We ran DFT-r2SCAN on ZrCu4Sn [F-43m] (remark: without LO-TO splitting) and found that its highest zone-center phonon frequency is 288 cm⁻¹.

When the Nb-Ta-W-Mo compound NbTaWMo [Pmmm, no. 47] is calculated with DFT-HSE06 (remark: without LO-TO splitting), the highest zone-center phonon frequency is 253 cm⁻¹.

When cubic CaFeO3 [Pm-3m] (on the lattice of SrFeO3) is calculated with MACE-MPA-0 (machine-learned potential) (remark: without LO-TO splitting), the highest zone-center phonon frequency is 462 cm⁻¹.

When 1T-HfS2 (ε_biax = +1.5% in the (0001) plane, all other strains zero) is calculated with DFT (LDA) (remark: without LO-TO splitting), the highest zone-center phonon frequency is 335 cm⁻¹. When unstrained HfS2 (1T, P-3m1) is measured, the highest zone-centre phonon is 337.4 cm⁻¹ (single crystal, 300 K, Raman scattering).

We ran HSE03 on the Mg-Ti compound MgTi5 [P-6m2, no. 187] (under 10 GPa pressure) (remark: without LO-TO splitting) and found that its highest zone-center phonon frequency is 326 cm⁻¹.

We ran PET-MAD-S 1.6 (machine-learned potential) on copper indium gallium oxide (Cu4In3GaO8) [P-3m1, no. 164] (remark: without LO-TO splitting) and found that its highest zone-center phonon frequency is 724 cm⁻¹.

We ran DFT-PBEsol on R-phase BiFeO3 (-1% strain applied along the [0001] axis) (remark: without LO-TO splitting) and found that its highest zone-center phonon frequency is 564 cm⁻¹. Measurements on unstrained BiFeO3 (rhombohedral R3c) find a highest zone-centre phonon of 525 cm⁻¹ (bulk sample, E mode, Raman spectroscopy).

We ran PET-OMat-S (machine-learned potential) on the Ba-Zn compound Ba2Zn3 [P-3m1, no. 164] (remark: without LO-TO splitting) and found that its highest zone-center phonon frequency is 183 cm⁻¹.

We ran DFT-HSE06 on indium tin sulfide (In2SnS5) [P1, no. 1] (lattice parameters set to In2SnSe5 values) (remark: without LO-TO splitting) and found that its highest zone-center phonon frequency is 378 cm⁻¹.

When NaLiAu2Pb2Te4 [P2, no. 3] (-1% strain applied along the [100] axis) is calculated with DFT-HSE06 (remark: without LO-TO splitting), the highest zone-center phonon frequency is 204 cm⁻¹.

We ran PET-MAD-S 1.6 (machine-learned potential) on magnesium rhodium silicide (MgRhSi) [P-62m, no. 189] (remark: without LO-TO splitting) and found that its highest zone-center phonon frequency is 364 cm⁻¹.

We ran DFT-r2SCAN on Ga2Al2P3Sb [R3m, no. 160] (+2.25% shear deformation between [0001] and [1-100]) (remark: without LO-TO splitting) and found that its highest zone-center phonon frequency is 448 cm⁻¹.

We ran DFT-PBEsol on Ga2BiSbS8 [Cmmm, no. 65] (remark: without LO-TO splitting) and found that its highest zone-center phonon frequency is 344 cm⁻¹.

We ran PET-MAD-S 1.6 (machine-learned potential) on Cs2PoI6 [I4/m, no. 87] (remark: doubtful; without LO-TO splitting) and found that its highest zone-center phonon frequency is 145 cm⁻¹.

We ran DFT-r2SCAN on CdIn4Sb4S [R3m, no. 160] (remark: without LO-TO splitting) and found that its highest zone-center phonon frequency is 293 cm⁻¹.

When the Rh-Zr compound RhZr2 [I4/mcm, no. 140] is calculated with DFT-PBEsol (remark: without LO-TO splitting), the highest zone-center phonon frequency is 207 cm⁻¹.